compound; space group; case; functional; result; experimental value
orthorhombic SiS2; -; -; r²SCAN+rVV10; "band gap pressure coefficient -171 meV/GPa; calculated band-gap deformation potential dE_g/d ln V 2.09 eV; calculated change in the smallest direct energy gap per unit volumetric strain 1.36 eV; inverse volume compressibility 12.2 GPa"; -
PtTi3O; Cmcm; -; r2SCAN meta-GGA; "unscreened Drude ħω_p 3.10 eV; lowest unscreened intraband plasma energy over electric-field directions 2.35 eV; lowest plasmon excitation energy 9.59 eV; plasmonic quality factor −ε_1/ε_2 at 633 nm 0.10; solar absorptance at zero transmittance 40 %; light transmittance τ_v of a 10 nm layer 21 %"; -
TiGa2I8; C2/m; -; r²SCAN+U+rVV10; "shortest Ga–I bond length 2.52 Å; shortest Ti–I bond length 2.92 Å"; -
Al3Nb12Sb; Pmmm; -; r2SCAN meta-GGA; "nearest-neighbour Nb–Nb distance 2.51 Å; shortest Nb–Al bond length 2.86 Å; shortest Nb–Sb bond length 2.94 Å"; -
Zn4VSc; F-43m; -; r2SCAN meta-GGA; "average Bader volume of Sc 11.6 Å³; average Bader volume of V 15.1 Å³; average Bader volume of Zn 16.3 Å³"; -
Ir6LaGe6; P6/mmm; -; r2SCAN meta-GGA; "unscreened Drude ħω_p 4.69 eV; lowest unscreened intraband plasma energy over electric-field directions 2.12 eV; lowest plasmon excitation energy 18.02 eV; solar absorptance at zero transmittance 41 %; light transmittance τ_v of a 10 nm layer 21 %; spectral width of the hyperbolic regime 0.53 eV"; -
C8H2O3Br2; P-1; -; r²SCAN+rVV10; heat of formation -0.27 eV/atom; -
Ta4Mn2Si5; Ibam; -; r2SCAN meta-GGA; heat of formation -0.50 eV/atom; -
Au2Mg3Y; Pmc2_1; -; r2SCAN meta-GGA; "number of electrons in occupied 4d states per Y atom 2.4; centroid of the occupied Y 4d PDOS (E_F = 0) -2.29 eV; number of electrons in occupied 5d states per Au atom 9.7; centroid of the occupied Au 5d PDOS (E_F = 0) -5.23 eV"; -
NpLiCl5; C2/c; 237Np Mössbauer effect; r2SCAN meta-GGA; Np IS vs. NpAl2 -3 mm/s; -
olivine-type MnCaSiO4; -; -; r²SCAN+U; bulk elastic modulus 110 GPa; -
Ba4PSe2Br; P2/m; -; r²SCAN+SOC; "energy separation of the spin-split valence bands 0.00 meV; valence-band spin-splitting strength α_v 0.00 eV Å; magnitude of the conduction-band spin splitting 0.00 meV; conduction band spin splitting parameter α_c 0.00 eV Å"; -
Hf2ZrSn; Cmcm; -; r2SCAN meta-GGA; worst-axis ρ_0λ 44.6 ×10⁻¹⁶ Ω m²; -
Al2Ni6Er3; Im-3m; -; r2SCAN meta-GGA; "plasma energy 2.31 eV; rms Fermi velocity ⟨v_F²⟩^(1/2) 2.52 ×10⁵ m/s; interconnect figure of merit ρλ 26.8 ×10⁻¹⁶ Ω m²"; -
tetragonal YPO4; -; -; HSE06 hybrid DFT; "calculated E_g^dir 8.03 eV; calculated band gap with SOC 7.83 eV"; optical gap = 8.55 eV (powder, 7 K, exciton peak in VUV luminescence excitation spectrum)
InNb4Te8; Imm2; -; r²SCAN+rVV10; "hole effective density of states (Nv) at room temperature 1.1e+20 per cm³; valence-band separation E_v1 − E_v2 within the VBM spin channel 0.21 eV; energy separation between the spin-up and spin-down valence-band maxima 0.12 eV"; -
VTi4SiSb2; I4/mcm; -; r2SCAN meta-GGA; largest magnetic moment from the spin density integrated over an atomic sphere 1.41 μ_B; -
C10H6O4N4; Fmmm; -; r²SCAN+rVV10; "main component V_zz of the EFG tensor at O -11.6 ×10²¹ V/m²; (V_xx − V_yy)/V_zz at the O site 0.93; magnitude of e²qQ/h at the O site 7.20 MHz; highest nuclear quadrupole resonance frequency of oxygen 1.93 MHz; main component V_zz of the EFG tensor at N 8.83 ×10²¹ V/m²; (V_xx − V_yy)/V_zz at the N site 0.86"; -
hexagonal-diamond Ge; -; -; HSE06 hybrid DFT; calculated electronic band gap 0.39 eV; -
FeZrSi; Pnma; -; r2SCAN meta-GGA; "average Zr Bader charge 1.48 e; average Fe Bader charge -0.19 e; average Si Bader charge -1.29 e"; -
SnRhTb; P-62m; -; r2SCAN meta-GGA; average volume per atom 21.0 Å3/atom; -
Ni6HfSi4; P-6m2; -; r2SCAN meta-GGA; "shortest Ni–Si bond length 2.23 Å; shortest Hf–Si bond length 2.81 Å"; -
CaGeSi; R-3m; -; r2SCAN meta-GGA; "light transmittance τ_v of a 10 nm layer 27 %; spectral width of the hyperbolic regime 0.03 eV; average imaginary part of the interband relative permittivity (800–2500 nm) 2.6"; -
Ba4NiRhZn2; P-6m2; -; r²SCAN+rVV10; "main component V_zz of the EFG tensor at Ni 3.60 ×10²¹ V/m²; (V_xx − V_yy)/V_zz at the Ni site 0.00; magnitude of e²qQ/h at the Ni site 14.1 MHz; highest nuclear quadrupole resonance frequency of nickel 7.05 MHz; main component V_zz of the EFG tensor at Rh 7.10 ×10²¹ V/m²; (V_xx − V_yy)/V_zz at the Rh site 0.00"; -
PuRbH2Cl8; P-1; -; r²SCAN+rVV10; average volume per atom 27.9 Å3/atom; -
Mo13Ti2; P-1; -; r2SCAN meta-GGA; "plasma energy 5.79 eV; rms Fermi velocity ⟨v_F²⟩^(1/2) 6.38 ×10⁵ m/s; interconnect figure of merit ρλ 10.0 ×10⁻¹⁶ Ω m²; ħω_p,min 5.35 eV; maximum plasma frequency 6.14 eV; ρ_0λ along the best axis 9.27 ×10⁻¹⁶ Ω m²"; -
Sn2Zr2Hf; P4/mbm; -; r2SCAN meta-GGA; average imaginary part of the interband relative permittivity (800–2500 nm) 28; -
Hf3InF15; R-3c; -; HSE06 hybrid DFT; calculated electronic band gap 8.55 eV; -
InPdNiMg; F-43m; -; r2SCAN meta-GGA; "number of electrons in occupied 5p states per In atom 2.8; centroid of the occupied In 5p PDOS (E_F = 0) -3.31 eV"; -
boralsilite (Al16Si2B6O37); -; -; HSE06 hybrid DFT; "calculated E_g^dir 6.32 eV; calculated band gap with SOC 6.30 eV"; -
Sn4CuIr3Ba2; P-4m2; -; r2SCAN meta-GGA; "number of electrons in occupied 5s states per Sn atom 1.5; centroid of the occupied Sn 5s PDOS (E_F = 0) -7.66 eV; number of electrons in occupied 5p states per Sn atom 2.9; centroid of the occupied Sn 5p PDOS (E_F = 0) -3.07 eV"; -
C3H6N4O; P21/c; -; r²SCAN+rVV10; "number of electrons in occupied 2p states per C atom 2.8; occupied C 2p band center relative to the valence band maximum -4.95 eV; number of electrons in occupied 1s states per H atom 0.7; occupied H 1s band center relative to the valence band maximum -5.27 eV; number of electrons in occupied 2p states per O atom 4.8; occupied O 2p band center relative to the valence band maximum -2.75 eV"; -